Task: estimate the PBEsol result for cubic Laves phase HfCo₂ (ferromagnetic configuration).
Answer: calculated VBM–CBM gap 0.0 eV

Task: estimate the rSCAN result for Ga2AlAs3 [Imm2].
Answer: calculated VBM–CBM gap 1.4 eV

Q: What does rSCAN give for Pd₂GeSi [Pmn2₁, orthorhombic] ((001) biaxial strain, ε = +0.75%)?
A: The calculated VBM–CBM gap is 0.0 eV.

Q: What does r2SCAN give for Si₂CGe [Pm, monoclinic] ((001) biaxial strain, ε = -1.5%)?
A: The calculated VBM–CBM gap is 0.0 eV.

Task: estimate the PBEsol result for ZrTiO₄ [Pmma, orthorhombic] (uniaxial [010] strain of -1.5%).
Answer: calculated VBM–CBM gap 2.1 eV
In experiments on unstrained ZrTiO4 (alloy, Pbcn), the band gap is 3.65 eV (diffuse reflectance at room temperature).

Q: What does r2SCAN+D3(BJ) give for TaMo₃S₈ [Imm2, orthorhombic] ((010) biaxial strain, ε = +3%)?
A: The calculated VBM–CBM gap is 0.0 eV.

Task: estimate the HSE06@PBE result for MgY2Te4 [P-6m2] (-1% biaxial strain in the (0001) plane).
Answer: calculated VBM–CBM gap 1.9 eV

Task: estimate the HSE06@PBE result for Zn₂GeSiN₄ [P2₁, monoclinic] (uniaxial [100] strain of -1%).
Answer: calculated VBM–CBM gap 3.9 eV

Task: estimate the HSE06@PBE result for PbZnNCl [P3m1, trigonal] ((0001) biaxial strain, ε = -1.5%).
Answer: calculated VBM–CBM gap 2.1 eV

Task: estimate the PBEsol result for Ta₃NbO₁₀ [Amm2, orthorhombic] (at 3 gigapascals).
Answer: calculated VBM–CBM gap 3.0 eV

Task: estimate the PBE0 result for Li2ZrTeO6 [R3] (+0.8% biaxial strain in the (0001) plane).
Answer: calculated VBM–CBM gap 5.3 eV
When unstrained Li2ZrTeO6 (R3) is measured, the band gap is 4.06 eV.

Q: What does HSE06 give for MnPtTe₂ [Pmma, orthorhombic] (uniaxial [100] strain of -1%)?
A: The calculated VBM–CBM gap is 0.0 eV.

Task: estimate the HSE06 result for BaSrTi₂O₆ [Pm, monoclinic] (uniaxial [100] strain of +1.5%).
Answer: calculated VBM–CBM gap 3.5 eV
Experiment gives Ba0.5Sr0.5TiO3 (alloy, Pm-3m) an optical gap of 3.05 eV (film, spin-coated at 5500 rpm on Si, annealed at 850 C, Tauc plot from reflectance).

Q: What does GW (G₀W₀@PBE) give for ScAlN₂ [P3m1, trigonal]?
A: The calculated VBM–CBM gap is 4.5 eV.

Task: estimate the LAK result for 3C-SiC [F-43m] (at 2.5 GPa).
Answer: calculated VBM–CBM gap 2.2 eV
As measured, SiC (3C, F-43m) at ambient pressure has a band gap of 2.39 eV (298 K).

Q: What does r2SCAN give for Cu₂FeSSe₂ [P3m1, trigonal]?
A: The calculated VBM–CBM gap is 0.0 eV.